First-principles data

| Crystal | Space group | Case | Theory | V/N [Å^3/atom] | measured |
|---|---|---|---|---|---|
| tetragonal Sr2Ir2AlSi | P4mm, #99 | -1.5% biaxial strain in the (001) plane | DFT-HSE06 | 23.9 | - |
| cristobalite-type AlPO4 | I-4 | - | MS-PBEl | 16.2 | AlPO4 (P3121): volume 12.86 Å³/atom (diffraction) |
| RuAsSe | P21/c | - | r²SCAN+rVV10+SOC | 17.5 | - |
| monoclinic Sr2Ca2Pb2P2BiSb | Cm, #8 | - | DFT-HSE06 | 32.7 | - |
| tetragonal Ta3NbRh4 | I4/mmm, #139 | - | MS1 | 15.4 | - |
| tetragonal AgVGe | P4/nmm, #129 | - | BLYP | 18.1 | - |
| YScIn2N4 | C2/m | -1.2% biaxial strain in the (001) plane | r²SCAN+rVV10 | 12.5 | - |
| monoclinic In2AlGa3As4P2 | Cm, #8 | - | DFT-PBEsol | 23.6 | - |